Computed values

orthorhombic BNi2Pt (#62) by r2SCAN => incompressibility 252 GPa
tetragonal CdMgSb4Sn2 (#82) by r2SCAN+rVV10 => net magnetic moment μ 0.00 μB/atom
wurtz-stannite copper zinc silicon sulfide by r2SCANh => net magnetic moment μ 0.00 μB/atom
orthorhombic CaNaO4V (#63) by r2SCAN => rigidity modulus 38 GPa, Young's modulus E 98 GPa
rhombohedral RuTa2V3 (#166) by r2SCAN => density 11.37 g/cm3, energy above the lowest-energy combination of other phases -37 meV/atom, atomisation energy per atom 6.32 eV per atom, density of states at the Fermi level 0.68 per eV per atom
tetragonal Al2Ir3Ti (#123), (103) surface plane by the study of adsorption in HSE06+D4 (starting from r2SCAN's structures) => ΔE_H* (HSE06+D4) -1.24 eV, ΔE_S* (HSE06+D4) -3.15 eV, E_ads(H) − E_ads(S) (HSE06+D4) 1.91 eV
orthorhombic AlCo2Y2 (#71), neutral vacancy on the Y sublattice (V_Y) by r2SCAN => net moment change per monovacancy (ΔM_vac) -0.85 μ_B
wurtzite GaN (P63mc) by G0W0 with spin-orbit coupling => computed band gap Eg 3.50 eV [lab value: band gap 3.42 eV (direct)]
TlNdTe2 (R-3m) by a fit to the RPA's screening (on r2SCAN's bands) => range-separation parameter 1.15 Å⁻¹
rock-salt ZrN (Fm-3m) by r2SCAN+rVV10 => computed band gap Eg 0.00 eV [lab value: band gap 0 eV (a metal, no gap)]
lautite (AsCuS) (#62), (100) surface plane by r2SCAN => meta-GGA (r2SCAN) adsorption energy for *H -0.02 eV
monoclinic Cr3In2O8 (#12) by r2SCAN+rVV10 => density 5.95 g/cm3, energy above the lowest-energy combination of other phases 24 meV/atom, atomisation energy per atom 5.21 eV per atom
tetragonal CO4Ti8 (#115) by r2SCAN => crystal elongation from the Wulff construction 1.04, flatness of the crystal's equilibrium form 1, Wulff area ratio A_{hkl}/A_total for the dominant form 61 %, average surface energy of the equilibrium crystal shape 1.568 J/m^2, energy of formation for a particle 5 nanometres in size -1.718 eV per atom, particle sphericity from the Wulff construction 0.84
monoclinic C5FTa2Ti4 (#12) by r2SCAN => net magnetic moment μ 0.00 μB/atom
orthorhombic BaIn3Pd2 (#63) by r2SCAN => volume per atom 24.2 Å^3/atom
monoclinic GeRb2S3 (#12) by HSE06+D3 => computed smallest valence-to-conduction band separation at the same k-point 3.52 eV, computed Eg^SOC 3.42 eV, density 3.24 g/cm3, energy above the lowest-energy combination of other phases -29 meV/atom
cubic Cu16H (#229), non-spin-polarized by r2SCAN => enthalpy of formation 0.03 eV per atom
tetragonal Co5Ni4 (#139) by r2SCAN => mean E_vac for a set of vacancies 1.68 eV
monoclinic Br8Hg2K2Ni (#12) by r2SCAN+rVV10 => density 5.11 g/cm3, energy above the lowest-energy combination of other phases 46 meV/atom, atomisation energy per atom 2.53 eV per atom
Zr6ON2 (Pnnm) by r2SCAN+rVV10 => density 6.83 g/cm3, energy above the lowest-energy combination of other phases 36 meV/atom, atomisation energy per atom 6.97 eV per atom, density of states at the Fermi level 0.70 per eV per atom
rhombohedral Al2O7Sb2Sr (#155) by HSE06 => computed smallest valence-to-conduction band separation at the same k-point 4.69 eV, computed Eg^SOC 4.36 eV
orthorhombic SiY2Zn5 (#63), (010) surface plane by r2SCAN+rVV10 => surface formation energy 1.52 J/m^2
triclinic Ba8Cr7F40Sb (#1), gap: own, wavelength: 589, thickness: 500 by r2SCAN+U => computed offset of the absorption edge above Eg 0.18 eV, computed Kane energy EP of the lowest direct interband transition 0.00 eV, RI at 589 nm 1.66, birefringence Δn at 589 nm 0.025
monoclinic Cu2HgS2Se2Sn (#5) by r2SCAN+rVV10 => density 6.14 g/cm3, energy above the lowest-energy combination of other phases 25 meV/atom, atomisation energy per atom 3.36 eV per atom